compound & symmetry & case & expt. & theory & result \\
\hline
Al$_2$PdIr$_2$FeTi$_2$ & No. 115 & under biaxial strain of -2% in the (001) plane & - & AM05 & N(E) within ~0.2 eV of E$_F$ 0.496 states/eV per atom; spin polarisation of the electronic states near the Fermi level 8.19 %; max. atomic spin moment m$_s$ 0.601 μ_B \\
γ′-Ni3Al & Pm-3m & - & ordered moment 0.075 μB (cubic Cu3Au type (L1_2), for Ni, magnetisation) & SOGGA & N(E) within ~0.2 eV of E$_F$ 0.901 states/eV per atom; mean Fermi speed 2.376 10⁵ m/s; spin polarisation of the electronic states near the Fermi level -38.19 %; max. atomic spin moment m$_s$ 0.246 μ_B \\
L12 SnPt$_3$ & No. 221 & under biaxial strain of -2% in the (001) plane & - & r2SCAN & N(E) within ~0.2 eV of E$_F$ 0.264 states/eV per atom; mean Fermi speed 3.486 10⁵ m/s; strain energy 10.79 meV/atom; mean in-plane stress (negative in compression) -5.635 GPa \\
Sc4ZrC4 & I4/m & - & - & LDA & N(E) within ~0.2 eV of E$_F$ 0.669 states/eV per atom \\
Hf2N & R-3m & - & - & LDA & N(E) within ~0.2 eV of E$_F$ 0.664 states/eV per atom; mean Fermi speed 4.132 10⁵ m/s \\
Cu$_3$AgRh$_2$ & No. 123 & with the lattice vectors of Rh$_2$AgZn$_3$ & - & PBEsol & N(E) within ~0.2 eV of E$_F$ 1.055 states/eV per atom; spin polarisation of the electronic states near the Fermi level -16.20 %; max. atomic spin moment m$_s$ 0.578 μ_B; polarization-averaged intraband plasma energy 4.874 eV; basal-plane Drude plasma energy ħω_p 5.017 eV; free-carrier plasma energy in the c direction 4.575 eV \\
MoW$_4$Nb & No. 12 & - & - & vdW-DF2 & N(E) within ~0.2 eV of E$_F$ 0.438 states/eV per atom \\
Al$_6$TaTi & No. 123 & - & - & vdW-DF-cx & N(E) within ~0.2 eV of E$_F$ 0.280 states/eV per atom \\